Crystal; Space group; System; Functional; Remark; Result; lab value
L12 Ag3Au; No. 221; -; WC; doubtful: the pseudopotential, basis or grid may have caused an error; lowest optical phonon at the zone centre (negative if imaginary) 115.3 cm⁻¹; -
V2PBr; No. 38; -; PET-OMat-S (machine-learned potential); doubtful; formation energy -0.39 eV per atom; -
GaAl2AsSb2; No. 44; pressurized to 4.5 GPa; GGA-PBEsol; -; "longest distance from As to its first shell of neighbours 2.452 Å; change in volume -6.483 %"; -
Ga4SeS3; No. 6; -; GGA-PBE; doubtful: it relaxed to a cell whose proportions differ from the given one's by over 8%; volume 25.0 Å³ per atom; -
SrCaSi; No. 62; +2% (001) biaxial strain; HSE06@PBE; -; calculated smallest direct gap 0.947 eV; -
Ba2Sc4HfZrO12; No. 6; pressurized to 8 GPa; optB88-vdW; -; volume 12.3 Å³ per atom; -
2H-SnS2; P-3m1; -; rev-vdW-DF2; -; calculated band gap 0.87 eV; band gap 2.28 eV (single crystal, XPS and inverse photoemission)
BaSrTi2O6; No. 225; -0.75% (111) biaxial strain; MACE-MPA-0 (machine-learned potential); -; volume 12.6 Å³ per atom; -
Pb2GeS2Se; No. 156; -; revPBE; -; calculated band gap 0.67 eV; -
Zr2TiPtSi4; Pm; -1% biaxial strain in the (100) plane; CHGNet 0.3.0 (machine-learned potential); -; "energy relative to the unstrained cell 1.075 meV/atom; mean in-plane stress, positive in tension -0.990 GPa"; -
Tl3SbS3; No. 160; -; r²SCAN; -; calculated band gap 1.45 eV; band gap 1.8 eV
Ga4As3Sb; No. 38; using the Ga4P3Sb cell parameters; SevenNet-l3i5 (machine-learned potential); without LO-TO splitting; highest zone-center phonon frequency 255 cm⁻¹; -
SnSiO4; Cmmm; -; DFT-LDA; without LO-TO splitting; highest zone-center phonon frequency 847 cm⁻¹; -
Ta3Al5; No. 47; +1.2% (010) biaxial strain; r²SCAN; -; "longest distance from Al to its first shell of neighbours 2.999 Å; strain normal to the (010) plane -1.223 %"; -
CdZnCl4; -; two-dimensional crystal; DFT-LDA; -; mean electron effective mass 0.42 electron masses; -
Mo3ReS8; Imm2; -; r²SCAN+rVV10; -; density of states within about 0.4 eV of the Fermi level 0.230 states/eV per atom; -
BiSbI6; -; two-dimensional crystal, isotropic in-plane strain of -0.8%; GGA-PBEsol; -; "energy relative to the unstrained cell 0.452 meV/atom; mean in-plane stress, positive in tension -0.130 N/m"; -
HfNbN2; P4/mmm; -; GGA-PBEsol; doubtful; formation energy -1.54 eV per atom; -
HgPb2Sn; No. 8; pressurized to 3 GPa; r²SCAN; -; volume 27.0 Å³ per atom; -
HfO2; No. 137; -; GGA-PBE; -; energy relative to the fluorite structure -30.32 meV/atom; -
ε-FeSi; -; (111) biaxial strain, ε_∥ = +2%, ε_⊥ = 0; GGA-PBE; -; "energy relative to the unstrained cell 13.66 meV/atom; mean in-plane stress, positive in tension 9.671 GPa"; -
Sr2HfZrO6; No. 225; -; GGA-PBE; -; volume 14.4 Å³ per atom; -
HfTiN2; P-6m2; -; GGA-PBEsol; -; "density of states within about 0.2 eV of the Fermi level 0.270 states/eV per atom; shear modulus (Hill average) 156.9 GPa; Young's modulus (Hill average) 396.4 GPa; elastic constant C11 540.2 GPa; elastic constant C12 155.3 GPa; elastic constant C13 129.9 GPa"; -
diamond cubic Si; -; -; DFT-LDA; -; calculated band gap 0.51 eV; band gap 1.1 eV (diamond cubic)
TiZrO4; No. 65; pressurized to 5 GPa; rigid-ion Morse (force field); -; "shear modulus (Hill average) 128.6 GPa; Young's modulus (Hill average) 332.8 GPa"; TiZrO4 (alloy, Pbcn): Young's modulus 161 GPa (impulse excitation on ceramics of several porosities)
Ta2Ni3P4; No. 64; -; GGA-PBE; -; volume 13.0 Å³ per atom; -
RbLiTa2O6; R32; -; GGA-PBEsol; -; formation energy -2.66 eV per atom; -
Ge5SiN8; No. 82; -; LAK; -; mean electron effective mass 0.26 electron masses; -
Zr4PtZn; No. 12; ε_[100] = +2%, uniaxial; GGA-PBEsol; -; "longest distance from Zr to its first shell of neighbours 3.801 Å; mean transverse strain -0.756 %"; -
Ga3AlO6; No. 146; ε_[0001] = +0.75%, uniaxial; GGA-PBEsol; -; calculated band gap 3.26 eV; Al0.5Ga1.5O3 (alloy, monoclinic beta, C2/m): band gap 5.15 eV (film, XPS energy loss onset)
HfZrTi2N4; No. 47; +0.8% (010) biaxial strain; MACE-MPA-0 (machine-learned potential); -; lowest optical phonon at the zone centre (negative if imaginary) 64.84 cm⁻¹; -
Ga5AlP6; P3m1; -; SevenNet-0+D3(BJ) (machine-learned potential); -; volume 20.2 Å³ per atom; -